Computed values

Within CHGNet 0.3.0+D3(BJ) (machine-learned potential), MoSSe [P-6m2] (under uniaxial strain of -1.6% in the [1-100] direction) is found to have an average volume per atom of 18.4 Å^3/atom.

4H-SiC was studied in DFT-PBE, where its softest optical mode frequency at q = 0 (negative if unstable) equals 190.9 cm-1 and its average high-frequency dielectric constant equals 7.125. When SiC (P63mc) is measured, the electronic permittivity is 6.78 (4-layer polytype, along c, fit to measured refractive indices).

Within DFT-PBEsol, NbPS [Immm] (under uniaxial strain of +0.5% in the [100] direction) is found to have a DOS within ~0.2 eV of EF of 0.593 states/eV per atom, an energy relative to the unstrained structure of 0.141 meV atom⁻¹ and a uniaxial stress (+ tensile, − compressive) of 0.742 GPa.

Pb3Ge2Sn [P3m1] was studied in DFT-PBE, where its average volume per atom equals 35.2 Å^3/atom.

Hf₂W₂C₃ [R-3m] was studied in WC, where its computed band gap Eg equals 0.00 eV.

Mn₃Pd₉B₅ [P-62m] was studied in DFT-PBE, where its total magnetic moment per atom equals 0.24 μ_B/atom.

Within PET-OMAD-S (machine-learned potential), HfTiRu₂O₈ [P2/m] (under uniaxial strain of -1.2% in the [100] direction) is found to have an energy relative to the unstrained structure of 0.418 meV atom⁻¹ and a uniaxial stress (+ tensile, − compressive) of -0.859 GPa.

Within DFT-PBEsol, ordered W₀.₆Mo₀.₄ [C2/m] (under biaxial strain of +1.6% in the (001) plane) is found to have an average volume per atom of 15.8 Å^3/atom.

Within DFT-PBEsol, Mg₄As₂S [P3m1] (P3m1 chemical order, 50% hetero-pairs) is found to have a mass density of 2.471 g/cm³ and a mean NN distance of 2.463 Å.

Within DFT-PBEsol, ZrS₂ [P2₁/c] (under biaxial strain of -2.4% in the (001) plane) is found to have an effective mass of electrons of 0.46 m_0.

Within MACE-MPA-0 (machine-learned potential), ZrSi₅C₅Sn [Cm] is found to have an average volume per atom of 13.1 Å^3/atom.

Within DFT-PBEsol, Cu₂CdSnO₄ [P-3m1] (under biaxial strain of -0.5% in the (10-10) plane) is found to have an average volume per atom of 14.4 Å^3/atom.